Calculated properties

According to GGA-PBEsol, ZnCa$_2$Ge in Fm-3m, cubic (constrained to the Ca$_2$ZnSn lattice) has a bulk modulus B of 28 GPa. At the PET-OMAD-S (machine-learned potential) level, Al₅GaInAs₇ in #160 (at the lattice parameters of InGaAl₅P₇) shows a bulk modulus B of 106 GPa. At the PET-OMat-S (machine-learned potential) level, Zn$_4$STe$_3$ in P3m1, trigonal shows a bulk modulus B of 46 GPa. At the GGA-PBEsol level, Co$_3$MoSi$_5$ in P3m1, trigonal shows a bulk modulus B of 201 GPa. According to MACE-MPA-0 (machine-learned potential), CrZrSb in Pnma, orthorhombic has a bulk modulus B of 109 GPa. At the PET-OMat-S (machine-learned potential) level, Co$_4$Mn$_3$Si in I4/mmm, tetragonal shows a bulk modulus B of 212 GPa. At the r2SCAN meta-GGA level, GaAlHf$_6$N in P3m1, trigonal shows a bulk modulus B of 133 GPa. At the MACE-MPA-0 (machine-learned potential) level, ZnAl2O4 in P-42m shows a bulk modulus B of 111 GPa. Measurements on ZnAl2O4 (Fd-3m) find a bulk modulus of 211 GPa (polycrystal). At the r2SCAN meta-GGA level, Pd$_2$TiHfGe$_4$ in P4mm, tetragonal shows a bulk modulus B of 130 GPa. At the GGA-PBEsol level, Rb2SBr4 in I4/mmm shows a bulk modulus B of 10 GPa. According to PET-MAD-S 1.6 (machine-learned potential), Sn$_4$Si$_7$C in P3m1, trigonal has a bulk modulus B of 69 GPa. At the GGA-PBEsol level, Ti$_2$Pb$_2$O$_5$ in P4/mmm, tetragonal shows a bulk modulus B of 119 GPa.